First-principles data

Formula & Symmetry & System & Method & Remark & Result & expt. \\
\hline
CdSnSe$_{2}$ & P4mm, no. 99 & in the CdSnS$_{2}$ lattice & LAK & - & electronic DOS in a window of about ±0.2 eV centered on the Fermi energy 0.156 states/eV per atom; avg. Fermi velocity v$_{F}$ 3.387 10⁵ m/s & - \\
CsCl-type MgLa & - & (001)-plane biaxial strain: -2% & PBE+D3(BJ) & - & electronic DOS in a window of about ±0.2 eV centered on the Fermi energy 0.991 states/eV per atom; avg. Fermi velocity v$_{F}$ 3.842 10⁵ m/s; E$_{strain}$ 3.507 meV atom⁻¹; half-trace of the in-plane stress tensor (compression negative) -0.915 GPa & - \\
NbWO4 & Cmmm & +2.4% biaxial strain in the (001) plane & DFT-LDA & - & electronic DOS in a window of about ±0.2 eV centered on the Fermi energy 0.490 states/eV per atom & - \\
WV3Si2Ge2 & Pm & +4.5% shear strain between [010] and [100] & rev-vdW-DF2 & - & electronic DOS in a window of about ±0.2 eV centered on the Fermi energy 0.625 states/eV per atom & - \\
PdAuSn2 & P-3m1 & -1% uniaxial strain along [0001] & LAK & - & electronic DOS in a window of about ±0.2 eV centered on the Fermi energy 0.348 states/eV per atom; avg. Fermi velocity v$_{F}$ 9.801 10⁵ m/s; E$_{strain}$ 0.746 meV atom⁻¹; longitudinal stress in uniaxial tension (+) or compression (−) -0.990 GPa & - \\
KCuNbN$_{2}$ & P$\bar{4}$m2, no. 115 & - & DFT (PBE) & - & electronic DOS in a window of about ±0.2 eV centered on the Fermi energy 0.528 states/eV per atom & - \\
TiTaNb2Ru4 & Amm2 & at 6 GPa & DFT (PBEsol) & - & electronic DOS in a window of about ±0.2 eV centered on the Fermi energy 0.906 states/eV per atom & - \\
Ti$_{2}$NbN$_{3}$ & Immm, no. 71 & (100)-plane biaxial strain: +2% & DFT (PBE) & - & electronic DOS in a window of about ±0.2 eV centered on the Fermi energy 0.453 states/eV per atom; E$_{strain}$ 13.55 meV atom⁻¹; half-trace of the in-plane stress tensor (compression negative) 10.67 GPa & - \\
Fe$_{3}$NiB$_{2}$ & Fmm2, no. 42 & (001)-plane biaxial strain: +1% & DFT (PBEsol) & - & electronic DOS in a window of about ±0.2 eV centered on the Fermi energy 0.726 states/eV per atom; spin polarisation near the Fermi level -17.84 %; maximum site-projected spin moment 1.922 μB & - \\
CoPt$_{2}$Cu & P$\bar{6}$m2, no. 187 & - & DFT (PBEsol) & - & electronic DOS in a window of about ±0.2 eV centered on the Fermi energy 0.959 states/eV per atom; avg. Fermi velocity v$_{F}$ 3.751 10⁵ m/s; spin polarisation near the Fermi level -60.28 %; maximum site-projected spin moment 1.977 μB & - \\
NbW & Cmme, no. 67 & - & DFT (r2SCAN) & - & electronic DOS in a window of about ±0.2 eV centered on the Fermi energy 0.641 states/eV per atom & - \\
PdAuBi$_{8}$ & C222, no. 21 & - & DFT (PBEsol) & - & electronic DOS in a window of about ±0.2 eV centered on the Fermi energy 0.568 states/eV per atom & - \\
Ru & - & at p = 16 GPa & WC & - & electronic DOS in a window of about ±0.2 eV centered on the Fermi energy 0.764 states/eV per atom & - \\
HfSi$_{2}$ & Immm, no. 71 & - & PBE+SOC & - & electronic DOS in a window of about ±0.2 eV centered on the Fermi energy 0.569 states/eV per atom; avg. Fermi velocity v$_{F}$ 5.547 10⁵ m/s & - \\
Pt$_{2}$Pd$_{2}$GeSi$_{3}$ & Pm, no. 6 & -3.6% axial strain in the [100] direction & DFT-LDA & - & electronic DOS in a window of about ±0.2 eV centered on the Fermi energy 0.282 states/eV per atom & - \\
B20 MnSi & P2$_{1}$3, no. 198 & (001)-plane biaxial strain: -2.4% & DFT (PBEsol) & - & electronic DOS in a window of about ±0.2 eV centered on the Fermi energy 0.756 states/eV per atom; spin polarisation near the Fermi level -23.53 %; maximum site-projected spin moment 0.824 μB; half-trace of the in-plane stress tensor (compression negative) -11.97 GPa & unstrained MnSi (cubic B20, P213): ordered moment = 0.4 μB (for Mn, 0 K) \\
Au$_{3}$AgIn & P3m1, no. 156 & (0001)-plane biaxial strain: +2%, cell clamped out of plane & LAK & - & electronic DOS in a window of about ±0.2 eV centered on the Fermi energy 0.302 states/eV per atom & - \\
TaWGe & P3m1, no. 156 & - & DFT (PBE) & - & electronic DOS in a window of about ±0.2 eV centered on the Fermi energy 0.576 states/eV per atom; avg. Fermi velocity v$_{F}$ 4.497 10⁵ m/s; intraband plasma frequency ω$_{p}$ (isotropic average) 4.390 eV; intraband plasma energy for polarisation parallel to the basal plane 4.391 eV; c-axis Drude plasma frequency 4.388 eV; directionally averaged resistivity–mean free path product 13.67 10⁻¹⁶ Ω m² & - \\
PtGe & Pnma, no. 62 & in the NiGe lattice & DFT (PBE) & - & electronic DOS in a window of about ±0.2 eV centered on the Fermi energy 0.191 states/eV per atom & - \\
Sr$_{2}$BiNbSe$_{6}$ & P4/mmm, no. 123 & - & DFT (PBEsol) & doubtful & electronic DOS in a window of about ±0.2 eV centered on the Fermi energy 0.179 states/eV per atom & - \\
Ag$_{3}$In & P$\bar{3}$m1, no. 164 & (0001)-plane biaxial strain: +2.4%, cell clamped out of plane & DFT (PBEsol) & - & electronic DOS in a window of about ±0.2 eV centered on the Fermi energy 0.279 states/eV per atom; E$_{strain}$ 12.74 meV atom⁻¹; half-trace of the in-plane stress tensor (compression negative) 4.299 GPa & - \\
hexagonal close-packed Pd & - & - & DFT (PBE) & doubtful & electronic DOS in a window of about ±0.2 eV centered on the Fermi energy 2.440 states/eV per atom & - \\
PbNbO$_{3}$ & Pm$\bar{3}$m, no. 221 & - & rSCAN & - & electronic DOS in a window of about ±0.2 eV centered on the Fermi energy 0.371 states/eV per atom & - \\
Ge$_{5}$Sn & I$\bar{4}$m2, no. 119 & - & TPSS & doubtful & electronic DOS in a window of about ±0.2 eV centered on the Fermi energy 0.037 states/eV per atom & - \\